Computed values

According to AM05, a neutral Zn vacancy in ZrTiZn4 (space group F-43m) (24-atom cell) has a density of electronic states g(E) within roughly 0.4 eV on either side of the Fermi level of 0.846 states/eV per atom, a spin polarisation near the Fermi level of -4.79 % and a largest local magnetic moment (spin contribution) of 1.139 Bohr magnetons.
At the r2SCAN meta-GGA level, a (100)-oriented tetragonal CuZn₂Al surface (space group I4/mmm) (3.8 Å thick layer) shows a mean NN distance of 2.532 Å, a slab thickness between the outermost nuclei of 2.220 Å and a minimum distance between any two atoms of 2.506 Å.
According to SOGGA, monoclinic Al₅N₄As (space group Cm) has a density of electronic states g(E) within roughly 0.4 eV on either side of the Fermi level of 0.086 states/eV per atom.
According to DFT-LDA, a (110)-oriented monoclinic InGa₂AlSe₆ surface (space group C2/c) (8.4 Å thick layer) has a surface energy of 0.4 J/m^2.
According to HISS, the (10-10) surface of BaPdO3 (space group P63mc) (14.7 Å film) has an EA of 1.6 eV.
At the r²SCAN+SOC level, tetragonal Ba₉In₄ (space group I4/m) shows a density of electronic states g(E) within roughly 0.4 eV on either side of the Fermi level of 1.096 states/eV per atom.
At the r2SCAN meta-GGA level, a neutral copper antisite on the manganese site in tetragonal MnRh₄CuGa₂ (space group P4/mmm) (32-atom supercell) (remark: not the ground state) shows a mean radial shift ⟨Δr⟩ of the defect's first neighbours (negative if inward) of -0.016 Å and a largest atomic shift in the host crystal of 0.016 Å.
At the SCAN+rVV10 level, a neutral gallium antisite on the antimony site (next to 2 Al and 2 Ga) in orthorhombic ordered Ga₀.₇₅Al₀.₂₅Sb (space group C222₁) (32-atom simulation cell, with respect to the elemental phases) (remark: doubtful: it includes the strain energy of another functional's geometry) shows a formation enthalpy of 1.6 eV.
At the DFT (PBEsol) level, the (11-20) surface of IrCo2Pt (space group R-3m) (13.2 Å film) shows a workfunction of 4.8 eV.
At the r2SCAN meta-GGA level, the (100) surface of BaPd2Al (space group Pmmn) (6.5 Å film) shows a density of electronic states g(E) within roughly 0.2 eV on either side of the Fermi level of 0.474 states/eV per atom.
According to HSE06 hybrid DFT, the neutral fluorine interstitial in monoclinic ordered Sn₀.₁₂₅Si₀.₈₇₅ (space group P2₁/m) (Si-rich case, periodic cell with 32 atoms) (remark: doubtful: it includes the strain energy of another functional's geometry) has a formation enthalpy of -2.1 eV.
According to r²SCAN+rVV10, antimony substituting for germanium in monoclinic Ag₂FeGeSe₄ (space group Pm) (1 out of 4) (remark: doubtful: the moment doesn't fit the electron count, so bands are partly filled on this k-mesh) has a total spin moment ms of the cell of 0.869 Bohr magnetons and a largest local magnetic moment (spin contribution) of 3.433 Bohr magnetons.
At the r2SCAN meta-GGA level, a neutral copper antisite on the platinum site in hexagonal BaPt₃Cu₂ (space group P6/mmm) (36-atom supercell) shows a density of electronic states g(E) within roughly 0.4 eV on either side of the Fermi level of 0.431 states/eV per atom.
According to PBEsol0, a neutral phosphorus antisite on the gallium site (site 1 of 4) in monoclinic InGa₃P₃As (space group Cm) (32-atom supercell) (remark: doubtful) has a theoretical largest energy gap near the Fermi level of 1.364 eV.
At the r2SCAN meta-GGA level, a (010)-oriented monoclinic Ba₅Bi₂O₂ surface (space group C2/m) (5.5 Å thick layer) shows an EA of 1.9 eV.
According to r2SCAN meta-GGA, Sr2AlBiO6 (space group I4/m) has an electron effective mass of 0.38 m0.
According to DFT (PBEsol), a (100) film of WRh2Cu (about 8 Å thick ({110} on the underlying tetragonal axes), with Ni for the outermost Cu) has a workfunction of 5.0 eV.
According to BEEF-vdW, a (110)-oriented Heusler ZrNi₂Ga surface (space group Fm-3m) (8.5 Å thick layer) has a density of electronic states g(E) within roughly 0.2 eV on either side of the Fermi level of 0.670 states/eV per atom.
According to HSE06 hybrid DFT, a neutral B interstitial in Y6Ge2As3Se (space group P-1) (36-atom cell) has a density of electronic states g(E) within roughly 0.4 eV on either side of the Fermi level of 0.178 states/eV per atom.
At the PET-OMAD-S (machine-learned potential) level, hexagonal CaAuAs (space group P6₃mc) shows a minimum optical phonon frequency ω_min at the Γ point (imaginary modes negative) of 29.39 1/cm.
According to DFT-LDA, a (001)-oriented tetragonal VAu₃ surface (space group P4/nmm) (13.3 Å thick layer) (remark: doubtful: it includes the strain energy of another functional's geometry) has a surface energy of 1.7 J/m^2.
At the HSE12 level, a (010)-oriented orthorhombic BeZnTe₂ surface (space group Pna2₁) (12.4 Å thick layer) shows a theoretical minimum direct band gap of 3.414 eV.
At the r²SCAN+D3(BJ) level, Zr8Cu (space group I4/mmm) shows a theoretical energy gap of 0.0 eV.
At the r2SCAN meta-GGA level, nitrogen substituting for oxygen in monoclinic CaOF (space group C2/m) (dopant: N, 25%) shows a total spin moment ms of the cell of 1 Bohr magnetons and a largest local magnetic moment (spin contribution) of 0.392 Bohr magnetons.
According to EAM (force field), hexagonal MoCo₅ (space group P-62m) (remark: without LO-TO splitting) has a maximum zone-center phonon frequency (no LO-TO splitting) of 304 1/cm.
According to DFT (PBEsol), Y3PdPtCd4 (space group Cm) has a mean atomic volume of 22 Å^3/atom.
In experiments on TaTe2 (C2/m), the band gap is 0 eV (metallic, no gap). At the HSE03+SOC level, TaTe2 (space group R3m) shows a theoretical energy gap of 0.0 eV.
At the optB88-vdW level, a (11-20)-oriented trigonal YAgSe₂ surface (space group P-3m1) (8.0 Å thick layer) (remark: doubtful: it includes the strain energy of another functional's geometry) shows a surface energy of 0.8 J/m^2.
According to PET-OMat-S (machine-learned potential), tetragonal Ba₂Zn (space group I4/mmm) has a mean atomic volume of 44 Å^3/atom.
At the PET-OMat-S (machine-learned potential) level, a (100)-oriented monoclinic Zr₃FeCu surface (space group C2/m) (11.8 Å thick layer) (remark: doubtful) shows a surface energy of 1.4 J/m^2.
According to r2SCAN meta-GGA, a (110)-oriented L10 PdCd surface (4.2 Å thick layer) has a workfunction of 4.2 eV.
According to WC, NaTaN2 (space group I-42d) (remark: doubtful: it includes the strain energy of another functional's geometry) has an E_form of -1.0 eV per atom.